Simulation summary

Q: What does r²SCAN give for triclinic silver dimolybdate?
A: The calculated band gap is 1.43 eV.
Experiment gives it a band gap of 2.63 eV (diffuse reflectance).

Q: What does r2SCAN+rVV10 give for CoSbSe in P2/m, monoclinic?
A: The calculated band gap is 0.00 eV.

Q: What does HSE06 give for Tl2CO3 in C2/m?
A: The calculated band gap is 3.60 eV.

Q: What does r2SCAN+rVV10 give for GdSiBr in P-3m1?
A: The calculated band gap is 0.00 eV.

Task: estimate the evGW0 result for Ga2SiSe in I-42d, tetragonal.
Answer: calculated band gap 1.96 eV

Task: estimate the an optimally tuned hybrid with spin-orbit coupling result for AlInCu2Se3S in P1, triclinic.
Answer: calculated band gap 1.74 eV

Q: What does HSE06 give for monoclinic palladium diselenide?
A: The calculated band gap is 0.90 eV.
When PdSe2 (layered pentagonal, Pbca) is measured, the band gap is 0.49 eV (300 K, photoconductor spectral response).

Q: What does HSEsol give for In8Cu7LiTe16 in I-4, tetragonal?
A: The calculated band gap is 1.18 eV.